Calculated properties

[mBEEF] CaIrO3-type magnesium metagermanate: calculated largest E_g near the Fermi energy = 3.533 eV, calculated HOMO-LUMO gap = 3.533 eV [observed: MgGeO3 (Pbca): optical gap 5.68 eV (polycrystal, 295 K, diffuse reflectance)]
[r2SCAN+SOC] Ti7MoCN3 in Cm: electronic density of states near the Fermi level (within about 0.4 eV) = 0.460 states/eV per atom
[r2SCAN] intermetallic VMo6 in R-3m, #166, (0001) slab, film thickness 12.6 Å: surface energy σ = 3.26 J/m2
[HISS+SOC] TaSn2PtSe8 (tantalum tin platinum selenide) in Pm, #6: electronic density of states near the Fermi level (within about 0.4 eV) = 0.158 states/eV per atom
[r2SCAN] Co8Pt in I4/mmm, neutral H interstitial, 27-atom cell, Pt-rich: defect formation enthalpy ΔH_f = 0.44 eV
[HSE06] NiIn6Bi2 in P-62m: calculated band-gap energy = 0.00 eV
[PBEsol] Pd13Sn2 in P-1, (001) surface, 15.4 Å film: electronic density of states near the Fermi level (within about 0.2 eV) = 1.089 states/eV per atom
[r2SCAN+SOC] L12 NbRu3, substitutional Au on the Ru site (Au_Ru), 1 out of 24: substitution energy = -0.23 eV